B2LaRu3 in P6/mmm
functional: PBEsol
bulk elastic modulus: 230 GPa

NiCu2 in Immm
functional: PBEsol
bulk elastic modulus: 187 GPa

famatinite-type In0.25Ga0.75P in I-42m
functional: PBEsol
bulk elastic modulus: 79 GPa

NbRu2Al in P4/mmm
functional: PBEsol
bulk elastic modulus: 247 GPa

BeCdSSe in P3m1
functional: PBEsol
bulk elastic modulus: 66 GPa

AlBP2 in R3m, +0.8% uniaxial strain along [0001]
functional: PBEsol
bulk elastic modulus: 106 GPa

Ti2TaAl5 in P4/mmm
functional: r²SCAN
bulk elastic modulus: 127 GPa

D022-Ga3Ti in I4/mmm
functional: PBEsol
bulk elastic modulus: 114 GPa

As3B4N in P-43m
functional: PET-OMAD-S (machine-learned potential)
bulk elastic modulus: 173 GPa

ordered Sc0.5Ga0.25Al0.25N in R3m
functional: PET-MAD-S 1.6 (machine-learned potential)
bulk elastic modulus: 229 GPa

BCr2 in I4/mcm
functional: PBEsol
bulk elastic modulus: 316 GPa

ordered Hf0.75Ti0.25H2 in I4/mmm
functional: PBEsol
bulk elastic modulus: 153 GPa

InN, +2.4% (0001) biaxial strain
functional: PBEsol
bulk elastic modulus: 118 GPa
lab value: unstrained InN (wurtzite, P63mc): bulk modulus = 144 GPa (X-ray diffraction)

fluorite-type LuH2 in Fm-3m
functional: PBEsol
bulk elastic modulus: 99 GPa

rock-salt HfN in Fm-3m
functional: PET-OMAD-S (machine-learned potential)
bulk elastic modulus: 264 GPa
lab value: bulk modulus = 306 GPa (rock salt, from single-crystal elastic constants)

NaZn3 in Pm-3m
functional: PBE+D3(BJ)
bulk elastic modulus: 45 GPa

Al3NiPtRh in P4mm
functional: PBEsol
bulk elastic modulus: 195 GPa

Pt in Fm-3m
functional: PBEsol
bulk elastic modulus: 291 GPa
lab value: bulk modulus = 277 GPa (fcc)

TaNbC in P3m1
functional: SevenNet-l3i5 (machine-learned potential)
bulk elastic modulus: 235 GPa

ordered K0.25Li0.75I in Pm-3m
functional: PET-OMAD-S (machine-learned potential)
bulk elastic modulus: 18 GPa

KF in Fm-3m, at 10 GPa
functional: PBEsol
bulk elastic modulus: 80 GPa
lab value: KF (NaCl structure, Fm-3m) at ambient pressure: bulk modulus = 30.5 GPa (298 K, adiabatic)

Sc4C3 in R-3m
functional: PET-OMat-S+D3(BJ) (machine-learned potential)
bulk elastic modulus: 121 GPa
lab value: Sc4C3 (I-43d): bulk modulus = 157 GPa

wurtzite BP in P63mc, +2.4% (11-20) biaxial strain
functional: PBEsol
bulk elastic modulus: 143 GPa
lab value: unstrained BP (zinc blende, F-43m): bulk modulus = 173 GPa (elastic measurements)

CaRh2Si2 in I4/mmm
functional: PBEsol
bulk elastic modulus: 134 GPa